Calculated properties

compound; space group; case; functional; remark; V/N [A^3/atom]; lab value
lithium thiogallate (LiGaS₂); #156; -; DFT (PBEsol); doubtful; 20.0; LiGaS2 (Pna21): volume 19.90 Å³/atom (diffraction)
FeB-type hafnium monosilicide; #62; -; PET-OMat-S (machine-learned potential); -; 17.2; volume 16.97 Å³/atom (diffraction)
CuAu-ordered Ga₂PAs; -; biaxially strained by +2% in the (100) plane; PET-OMAD-S (machine-learned potential); -; 22.0; -
MgLuIn₃Tl₃; #115; -; DFT (PBEsol); -; 24.7; -
Ba₂ZrTiO₆; #123; biaxially strained by -3% in the (001) plane; DFT (PBE); -; 13.6; -
BaPbSn2O6; P4/mmm; at 5 GPa; DFT (PBEsol); -; 13.4; -
alpha-silicon nitride; #159; biaxially strained by +1% in the (0001) plane; PET-OMat-S (machine-learned potential); -; 10.8; unstrained Si3N4 (P31c): volume 10.49 Å³/atom (diffraction)
PbGeSSe; #26; -; DFT (PBEsol); -; 23.5; -
Sn₂GeSi; #25; -2.25% uniaxial strain parallel to [100]; DFT (PBE); -; 28.4; -
Zn₂SeS; #115; biaxially strained by +1% in the (001) plane; Stillinger-Weber (force field); -; 21.7; -
Al₂NP; #160; -; PET-OMat-S+D3(BJ) (machine-learned potential); -; 14.8; -
K4NaCl5; R-3m; -1.2% biaxial strain in the (0001) plane; DFT (PBE); -; 30.0; -
paraelectric strontium bismuth tantalate; #139; P = 4 GPa; r2SCAN meta-GGA; -; 13.1; SrBi2Ta2O9 (I4/mmm) at ambient pressure: volume 13.85 Å³/atom (diffraction)
In₂GaAlSe₆; #187; -; r2SCAN meta-GGA; -; 24.6; -
TaAlN; #129; -; PET-MAD-S 1.6 (machine-learned potential); -; 13.0; -
CaCd₂As₂; #164; biaxially strained by -1.5% in the (0001) plane; PBEsol+D3; -; 22.5; unstrained CaCd2As2 (P-3m1): volume 23.99 Å³/atom (diffraction)
KHgSb; #194; -4.5% uniaxial strain parallel to [1-100]; PET-OMAD-S (machine-learned potential); -; 33.1; -
W₃MoO₁₂; #25; -3% uniaxial strain parallel to [010]; SevenNet-0 (machine-learned potential); -; 14.4; -
NaSb₂NbO₆; #99; -; PBE+D3(BJ); -; 14.4; -
FeNiP; Pm; +1% biaxial strain in the (010) plane; DFT (PBE); -; 11.2; -
Ag₂InGaTe₄; #40; -; DFT-LDA; -; 30.7; -
FeSi-type cobalt monogermanide; -; -; PET-OMAD-S (machine-learned potential); -; 11.9; -
Pb₂STe; #25; biaxially strained by +1.5% in the (100) plane; MACE-MPA-0 (machine-learned potential); -; 33.2; -
CoNi3Si8; Pmmm; at 15 GPa; PET-OMat-S (machine-learned potential); -; 12.1; -
HfZrNb₂Se₈; #10; -; MACE-MPA-0 (machine-learned potential); -; 22.1; -
Pb5Si3C2; Cm; -; DFT (PBE); -; 24.3; -
In₄Al₂N₅P; #8; biaxially strained by +3.6% in the (001) plane; PET-OMAD-S (machine-learned potential); -; 15.7; -
AgTe₃; #229; -0.75% uniaxial strain parallel to [111]; DFT-LDA; -; 26.8; unstrained AgTe3 (R3m): volume 28.44 Å³/atom (diffraction)
Nb₂ZrO₆; #71; -; DFT (PBE); -; 10.6; -
Hf2ZrSiO8; P-4m2; -; DFT (PBEsol); -; 10.4; -
tantalum ditelluride (TaTe₂); #166; -3% uniaxial strain parallel to [11-20]; DFT-LDA; -; 25.2; unstrained TaTe2 (C2/m): volume 26.32 Å³/atom (diffraction)
lithium formate monohydrate (LiCH₃O₃); -; P = 1 GPa; PET-OMat-S+D3(BJ) (machine-learned potential); -; 9.0; -